With EAM (force field), we obtain for Cu5Ti (F-43m, cubic) (remark: without LO-TO splitting) a highest Γ-point phonon frequency of 390 cm-1.

Calculations on K6OSe2 (P-3m1, trigonal) with MACE-MPA-0 (machine-learned potential) (remark: without LO-TO splitting) yield a highest Γ-point phonon frequency of 277 cm-1.

In experiments on ZrB12 (Fm-3m), the highest zone-centre phonon is 1090 cm⁻¹ (single crystal, polarised Raman scattering). Calculations on zirconium dodecaboride (Fm-3m, cubic) with r2SCAN (remark: without LO-TO splitting) yield a highest Γ-point phonon frequency of 1097 cm-1.

Calculations on AsITe (C2/m, monoclinic) with vdW-DF3-opt1 (remark: without LO-TO splitting) yield a highest Γ-point phonon frequency of 210 cm-1.